DFT results

We ran PBEsol+U on cubic cobalt monoxide (Fm-3m, cubic) (remark: of the electrons alone, at long wavelengths, on the crystal relaxed again in that, with a U of 3.32 eV on Co) and found that its refr. index is 2.56 and its double refraction is 0.000. In experiments on it, the refractive index is 2.33 (B1, at 589 nm).
We ran BLYP on sodium chlorate (P213, cubic) (remark: of the electrons alone, at long wavelengths) and found that its refr. index is 1.52 and its double refraction is 0.000. When it is measured, the refractive index is 1.515.
When barium titanium germanate (Cmm2, orthorhombic) is calculated with r²SCAN (remark: of the electrons alone, at long wavelengths), the refr. index is 1.81 and the double refraction is 0.0338.
When indium(I) iodide (Cmcm, orthorhombic) is calculated with revPBE (remark: it relaxed far from the starting structure; of the electrons alone, at long wavelengths), the refr. index is 1.99 and the double refraction is 0.625.
We ran revPBE on DyFeO3 orthoferrite (remark: of the electrons alone, at long wavelengths) and found that its refr. index is 3.20 and its double refraction is 0.170. Measurements on it find a size of the birefringence of 0.034 (orthorhombic perovskite, at 633 nm).
When layered perovskite neodymium dititanate (r2SCAN+rVV10 optimized structure) is calculated with r²SCAN (remark: of the electrons alone, at long wavelengths), the refr. index is 2.26 and the double refraction is 0.0992.
When magnesite (MgCO3) (R-3c) is calculated with PBE+D3 (remark: of the electrons alone, at long wavelengths), the refr. index is 1.67 and the double refraction is 0.194. When it is measured, the refractive index is 1.634 (calcite type, geometric mean of ordinary (twice) and extraordinary indices) and the size of the birefringence is 0.208 (magnesite, single crystal).
When calcium fluoride (Fm-3m, cubic) is calculated with B3LYP (remark: of the electrons alone, at long wavelengths), the refr. index is 1.45 and the double refraction is 0.000. In the lab, CaF2 (Fm-3m) shows a refractive index of 1.434 (at 589 nm). In the lab, CaF2 (Fm-3m) shows a size of the birefringence of 0.0025 (evaporated film, from columnar microstructure, optic axis normal to film).
When indium(III) phosphide is calculated with revPBE+D3 (remark: of the electrons alone, at long wavelengths), the refr. index is 3.26 and the double refraction is 0.000. When InP (F-43m) is measured, the refractive index is 3.1 (approximate).
We ran PBE on PbF2 (Fm-3m) (remark: of the electrons alone, at long wavelengths) and found that its refr. index is 1.81 and its double refraction is 0.000. As measured, PbF2 (Fm-3m) has a refractive index of 1.7649 (cubic, single crystal, at 600 nm).
When cubic barium tin oxide is calculated with PBE+D3 (remark: of the electrons alone, at long wavelengths), the refr. index is 2.24 and the double refraction is 0.000. When it is measured, the refractive index is 2.09 (cubic perovskite, single crystal, at 600 nm).
When CaGa2O4 (Pna21) is calculated with HSE06 (remark: of the electrons alone, at long wavelengths), the refr. index is 1.76 and the double refraction is 0.0398. In experiments on CaGa2O4 (phase not stated), the refractive index is 1.751 (at 589 nm, least principal value).
We ran BLYP on spinel CoCr2O4 (Fd-3m) (remark: of the electrons alone, at long wavelengths) and found that its refr. index is 3.27 and its double refraction is 0.000.
We ran B3LYP on orthorhombic CsPbBr3 (Pnma) (remark: of the electrons alone, at long wavelengths) and found that its refr. index is 1.92 and its double refraction is 0.0154.
When tetragonal zirconium oxide (geometry optimized with r2SCAN) is calculated with r²SCAN with independent particles and r²SCAN's gap, at 589 nm, the refr. index is 2.32 and the double refraction is 0.131. Experimentally, ZrO2 (baddeleyite, P21/c) has a size of the birefringence of 0.07 (single crystal, at 589 nm). Experimentally, ZrO2 (tetragonal, P42/nmc) has a refractive index of 2.05 (film, visible region, approximate).
We ran BLYP on potassium chloride (remark: of the electrons alone, at long wavelengths) and found that its refr. index is 1.49 and its double refraction is 0.000. In the lab, KCl (Fm-3m) shows a refractive index of 1.49 (at 1064 nm).
We ran B3LYP on gadolinium calcium oxoborate (Cm, monoclinic) (remark: of the electrons alone, at long wavelengths) and found that its refr. index is 1.70 and its double refraction is 0.0357. In experiments on it, the size of the birefringence is 0.035 (single crystal, at 532 nm).
We ran BLYP on K2CrO4 (Pnma) (remark: it relaxed far from the starting structure; of the electrons alone, at long wavelengths) and found that its refr. index is 1.61 and its double refraction is 0.00343. In the lab, it shows a refractive index of 1.74 (orthorhombic, at 589 nm, 298 K, anisotropic crystal).
We ran PBEsol on NbSbO4 (Pna21, orthorhombic) (remark: of the electrons alone, at long wavelengths) and found that its refr. index is 2.52 and its double refraction is 0.0662. As measured, NbSbO4 (Pna21) has a refractive index of 2.42 (stibiocolumbite, at 589 nm, least principal value).
When 2H-molybdenum diselenide (P63/mmc, hexagonal) is calculated with PBE+D3 (remark: of the electrons alone, at long wavelengths), the refr. index is 3.79 and the double refraction is 1.15. Experiment gives it a refractive index of 4.8 (2H, at 630 nm, Kramers-Kronig reflectivity) and a size of the birefringence of 1.44 (layered, uniaxial, at 1550 nm, optically negative, spectroscopic ellipsometry).
When rocksalt nickel monoxide (structure relaxed with r2SCAN+D4) is calculated with HSE06 (remark: on the structure from r²SCAN+D4, of the electrons alone, at long wavelengths), the refr. index is 2.26 and the double refraction is 0.000. As measured, NiO (Fm-3m) has a refractive index of 2.37 (293 K) and a size of the birefringence of 0.003 (at 590 nm, thin layer, single antiferromagnetic domain below Néel temperature, optic axis [111], approximate).
When malayaite (SnCaSiO5) is calculated with HSEsol (remark: of the electrons alone, at long wavelengths), the refr. index is 1.77 and the double refraction is 0.0447. In experiments on SnCaSiO5 (C2/c), the refractive index is 1.784 (malayaite, at 589 nm, single value given for biaxial mineral).
When ZnEr2BaO5 (Pnma, orthorhombic) is calculated with r²SCANh (remark: of the electrons alone, at long wavelengths), the refr. index is 2.00 and the double refraction is 0.0141.
When dibismuth trimolybdenum dodecaoxide (P21/c, monoclinic) (geometry optimized with r2SCAN) is calculated with r²SCAN with independent particles and HSE06's gap, at 589 nm, the refr. index is 2.40 and the double refraction is 0.145.